Simulation summary

Within r2SCAN meta-GGA, body-centered tetragonal In (+2% [001] uniaxial strain, lateral dimensions fixed) is found to have a mean nearest-neighbour distance of 3.291 Å, a shortest In nearest-neighbour distance of 3.291 Å and a d<sub>max</sub> from In to its first coordination shell of 3.392 Å.
Within DFT (PBEsol), SnIrTe<sub>4</sub> (C2/m) is found to have an incompressibility of 51 GPa.
CuAuCo (P3m1) ((11-20) in-plane biaxial strain of +3%) was studied in MS-B86bl, where its magnetic moment equals 0.62 μB/atom.
Within PET-MAD-S 1.6 (machine-learned potential), Ir<sub>3</sub>Nb (Pm-3m) (+3% [110] uniaxial strain) is found to have a V/N of 15.1 Å^3/atom. Experiment gives unstrained Ir3Nb (Pm-3m) a volume of 14.75 Å³/atom (diffraction).
Within PET-OMat-S (machine-learned potential), InZn<sub>2</sub>Sb<sub>2</sub> (P-3m1) is found to have a V/N of 26.2 Å^3/atom.
Within optB86b-vdW, GeSi<sub>6</sub>C (P3m1) is found to have a V/N of 18.1 Å^3/atom.
SrAu2InSn (Imm2) was studied in OFR2, where its V/N equals 24.4 Å^3/atom.
AlAgPtPd (I4/mmm) was studied in SevenNet-0 (machine-learned potential), where its single-crystal elastic constant C44 equals 53.56 GPa, its ν (Hill average) equals 0.408, its longitudinal wave speed c<sub>L</sub> in a polycrystal equals 4.175 km s⁻¹, its v<sub>t</sub> (polycrystal) equals 1.648 km s⁻¹ and its Θ<sub>D</sub> (elastic) equals 222.8 K.
SnGe<sub>2</sub>N<sub>4</sub> (Imma) was studied in r2SCAN meta-GGA, where its ΔH<sub>f</sub> equals 0.08 eV per atom.
SnS2 (Pbcn) was studied in r2SCAN meta-GGA, where its V/N equals 22.5 Å^3/atom.
Ti3Pd2 (I4/mmm) was studied in r2SCAN meta-GGA, where its ρ equals 7.375 g/cm^3, its mean nearest-neighbour distance equals 2.659 Å, its a-axis lattice constant equals 3.192 Å, its unit-cell edge length c equals 15.75 Å and its Ti-site bond distance averaged over the first neighbor shell equals 2.890 Å.
Nb<sub>2</sub>Mg<sub>3</sub>O<sub>8</sub> (R-3m) (fixed Mg<sub>3</sub>V<sub>2</sub>O<sub>8</sub> cell) was studied in DFT (PBEsol) (remark: without LO-TO splitting), where its highest Γ-point phonon frequency equals 893 cm^-1.
Pb<sub>4</sub>Sn<sub>2</sub>SiO<sub>8</sub> (I-4m2) was studied in r2SCAN meta-GGA, where its V/N equals 19.5 Å^3/atom.
Within r2SCAN meta-GGA, RhV (P2/m) is found to have a ρ of 9.541 g/cm^3, a mean nearest-neighbour distance of 2.531 Å, an a-axis lattice constant of 4.483 Å, a lattice constant b of 2.754 Å, a unit-cell edge length c of 6.537 Å and a conventional-cell β of 95.63 deg.
ZrTa3Si2 (Fmm2) was studied in r2SCAN meta-GGA, where its ρ equals 11.43 g/cm^3, its mean nearest-neighbour distance equals 2.632 Å, its a-axis lattice constant equals 5.115 Å, its lattice constant b equals 8.922 Å, its unit-cell edge length c equals 8.790 Å and its average Zr-site bond length (15 nearest neighbors) equals 3.062 Å.
Within r2SCAN meta-GGA, InNaCs<sub>2</sub>H<sub>6</sub> (Fm-3m) (under 1.5 GPa pressure) is found to have a calculated VBM–CBM gap of 1.86 eV.
Within DFT-LDA, Cr<sub>3</sub>Si (Fm-3m) is found to have an electronic DOS in a window of about ±0.2 eV centered on the Fermi energy of 1.063 states/eV per atom, an average v<sub>F</sub> of 2.738 10⁵ m/s, a largest on-site spin moment of 0.000 μB and a spin polarization ratio near the Fermi energy of -1.04 %.
Al4InP4Sb (I-4) was studied in HISS, where its harmonic mean of the directional hole effective masses equals 0.321 m_0, its polycrystalline shear modulus in the Voigt-Reuss-Hill approximation equals 47.21 GPa, its polycrystalline Young's modulus (Hill) equals 119.2 GPa, its single-crystal elastic constant C11 equals 136.6 GPa, its single-crystal elastic constant C12 equals 51.50 GPa and its single-crystal elastic constant C13 equals 62.10 GPa.
Within DFT (PBEsol), TlK<sub>2</sub>I<sub>3</sub> (Immm) is found to have a V/N of 42.3 Å^3/atom.
Within HSE06 hybrid DFT, CaAu5 (F-43m) is found to have a V/N of 19.9 Å^3/atom.
Within PET-OMat-S (machine-learned potential), V<sub>2</sub>HfTa<sub>3</sub>C<sub>6</sub> (P4mm) is found to have a V/N of 10.8 Å^3/atom.
Within HSE06 hybrid DFT, LaMnBiO6 (P312) (remark: not the ground state) is found to have a largest on-site spin moment of 2.753 μB.
Al<sub>3</sub>GaYN<sub>5</sub> (Imm2) (+1.5% biaxial (100) strain at constant perpendicular cell length) was studied in DFT-LDA, where its strain-induced change in total energy equals 6.941 meV/atom and its ⟨σ<sub>∥</sub>⟩ (tension positive) equals 6.343 GPa.
Within PBEsol+D3, IBr (P2<sub>1</sub>/c) (under 4 GPa pressure) is found to have a calculated VBM–CBM gap of 0.82 eV.